Calculated properties

InScAl2N4 (I-4) was studied in DFT (PBEsol) (remark: without LO-TO splitting), where its highest Γ-point phonon frequency equals 673 cm⁻¹.

Within DFT (PBE), L12 Ni3Ge (at 4 GPa) (remark: without LO-TO splitting) is found to have a highest Γ-point phonon frequency of 300 cm⁻¹.

Within DFT-LDA, RhCuAl2 (Fm-3m) (remark: without LO-TO splitting) is found to have a highest Γ-point phonon frequency of 318 cm⁻¹.

Within DFT (PBEsol), AuGaO2 (R-3m) (remark: without LO-TO splitting) is found to have a highest Γ-point phonon frequency of 660 cm⁻¹.

cubic TiC (at 9 GPa) was studied in MEAM (force field) (remark: without LO-TO splitting), where its highest Γ-point phonon frequency equals 687 cm⁻¹.

Within PET-OMAD-S (machine-learned potential), TiAlN2 (P4/mmm) (remark: without LO-TO splitting) is found to have a highest Γ-point phonon frequency of 602 cm⁻¹.

Within DFT (PBE), SrBi2O6 (P-31m) (remark: without LO-TO splitting) is found to have a highest Γ-point phonon frequency of 524 cm⁻¹.

Within PET-OMat-S (machine-learned potential), TaRuRhAl (P4mm) (remark: without LO-TO splitting) is found to have a highest Γ-point phonon frequency of 331 cm⁻¹.

BaPb2As2 (P-3m1) was studied in DFT (PBEsol) (remark: without LO-TO splitting), where its highest Γ-point phonon frequency equals 133 cm⁻¹.

rock-salt CaS was studied in DFT (PBEsol) (remark: without LO-TO splitting), where its highest Γ-point phonon frequency equals 231 cm⁻¹. Experiment gives it a highest zone-centre phonon of 229 cm⁻¹ (single crystal, infrared reflection).

Within PET-OMAD-S (machine-learned potential), rock-salt TiN (Fm-3m) (remark: without LO-TO splitting) is found to have a highest Γ-point phonon frequency of 533 cm⁻¹.

Within DFT (PBE), LiRhO2 (R-3m) (remark: without LO-TO splitting) is found to have a highest Γ-point phonon frequency of 832 cm⁻¹.

AuCu3-type ScGa3 (-1.5% biaxial strain in the (111) plane) was studied in r2SCAN meta-GGA (remark: without LO-TO splitting), where its highest Γ-point phonon frequency equals 271 cm⁻¹.

Within DFT (PBEsol), CdZnSe2 (R3m) (remark: without LO-TO splitting) is found to have a highest Γ-point phonon frequency of 211 cm⁻¹.

Heusler HfNi2Al (Fm-3m) was studied in DFT (PBEsol) (remark: without LO-TO splitting), where its highest Γ-point phonon frequency equals 288 cm⁻¹.

Within DFT (PBEsol), antifluorite Na2S (Fm-3m) (at 2 GPa) (remark: without LO-TO splitting) is found to have a highest Γ-point phonon frequency of 233 cm⁻¹.

AgCu2Al (P-3m1) was studied in DFT (PBEsol) (remark: without LO-TO splitting), where its highest Γ-point phonon frequency equals 322 cm⁻¹.

Within DFT (PBEsol), perovskite KZnF3 (Pm-3m) (remark: without LO-TO splitting) is found to have a highest Γ-point phonon frequency of 422 cm⁻¹. When it is measured, the highest zone-centre phonon is 440 cm⁻¹ (cubic perovskite, highest of three infrared-active f1u modes, infrared absorption).

B2NP (P3m1) (+1.5% biaxial strain in the (0001) plane) was studied in DFT (PBEsol) (remark: without LO-TO splitting), where its highest Γ-point phonon frequency equals 962 cm⁻¹.

alpha-MoB2 (P6/mmm) was studied in PET-OMAD-S (machine-learned potential) (remark: without LO-TO splitting), where its highest Γ-point phonon frequency equals 849 cm⁻¹.

Within PET-OMAD-S (machine-learned potential), TiWRuCu (P4mm) (remark: without LO-TO splitting) is found to have a highest Γ-point phonon frequency of 274 cm⁻¹.

NaInS2 (R-3m) was studied in DFT (PBEsol) (remark: without LO-TO splitting), where its highest Γ-point phonon frequency equals 284 cm⁻¹. Experimentally, NaInS2 (rhombohedral layered, R-3m) has a highest zone-centre phonon of 293 cm⁻¹ (film, 300 K, Raman).

LiBSiO4 (I-4) (at 10 GPa) was studied in DFT (PBEsol) (remark: without LO-TO splitting), where its highest Γ-point phonon frequency equals 1004 cm⁻¹.

ordered Ga0.5Al0.5Sb (C222) was studied in DFT (PBEsol) (remark: without LO-TO splitting), where its highest Γ-point phonon frequency equals 257 cm⁻¹.